r2SCAN predicts that Co3Si [P6_3/mmc, no. 194] (NM calculation) has an atomic volume of 10.1 Å³ per atom.
r2SCAN predicts that half-Heusler PdMgSb has an atomic volume of 20.8 Å³ per atom.
r2SCAN predicts that CuCoMnGe2 [Pmma, no. 51] has an atomic volume of 13.5 Å³ per atom.
r2SCAN predicts that Fe5YB2 [Immm, no. 71] has an atomic volume of 11.8 Å³ per atom.
r2SCAN+rVV10 gives Pt3Te2 [R32, no. 155] an atomic volume of 20.9 Å³ per atom.
r2SCAN predicts that CdBa [Pm-3m, no. 221] has an atomic volume of 38.1 Å³ per atom.
r2SCAN gives Gd3TaO7 [Cmcm] an atomic volume of 13.5 Å³ per atom.
r2SCAN predicts that GaGd3O6 [Cmc2_1, no. 36] has an atomic volume of 13.9 Å³ per atom. In experiments on it, the volume is 13.90 Å³/atom (293 K, diffraction).